Computed values

## AlB$_2$N$_2$P (P3m1, #156), +1.5% equibiaxial strain in (0001)
DFT (PBE) results
V/N: 10 A^3/atom

## antifluorite sodium telluride, P = 6 GPa
DFT (LDA) results
V/N: 25 A^3/atom
experiment: Na2Te (Fm-3m) at ambient pressure: volume = 32.42 Å³/atom (diffraction)

## B2 rhodium aluminide, P = 1.5 GPa
PET-OMAD-S (machine-learned potential) results
V/N: 13 A^3/atom

## InGaO$_2$ (R-3m, #166)
DFT (PBEsol) results
V/N: 13 A^3/atom

## rhombohedral germanium telluride, +1% equibiaxial strain in (0001)
DFT (r2SCAN) results
V/N: 28 A^3/atom
experiment: unstrained GeTe (Fm-3m): volume = 27.16 Å³/atom (diffraction)

## SrCd$_2$Sb$_2$ (P-3m1, #164)
DFT (PBE) results
V/N: 31 A^3/atom
experiment: volume = 30.04 Å³/atom (diffraction)

## AlIn$_3$ (Pm-3m, #221)
DFT (PBE) results
V/N: 25 A^3/atom

## WTa2 (P-3m1)
SevenNet-0 (machine-learned potential) results
V/N: 18 A^3/atom

## B$_2$NP (Amm2, #38), uniaxial strain ε = -1.5% along [100]
r²SCAN+rVV10 results
V/N: 10 A^3/atom

## MoGeC$_2$ (R3m, #160)
DFT (PBEsol) results
V/N: 12 A^3/atom

## L12 TiPd$_3$ (Pm-3m, #221), uniaxial strain ε = -0.8% along [001]
SevenNet-0 (machine-learned potential) results
V/N: 15 A^3/atom
experiment: unstrained TiPd3 (Pm-3m): volume = 13.94 Å³/atom (diffraction)

## sodium iron arsenide (P4/nmm, #129)
PET-OMAD-S (machine-learned potential) results
V/N: 17 A^3/atom

## SrAl$_2$Si$_2$ (P-3m1, #164)
PET-OMAD-S (machine-learned potential) results
V/N: 22 A^3/atom

## zinc germanium nitride (R-3m, #166), -1.2% equibiaxial strain in (0001)
DFT (PBEsol) results
V/N: 9 A^3/atom
experiment: unstrained ZnGeN2 (Pna21): volume = 11.40 Å³/atom (diffraction)

## delta′-niobium nitride
DFT (PBE) results
V/N: 11 A^3/atom
experiment: volume = 10.55 Å³/atom (diffraction)

## NiSbS (P213)
DFT (PBEsol) results
V/N: 17 A^3/atom
experiment: volume = 17.41 Å³/atom (diffraction)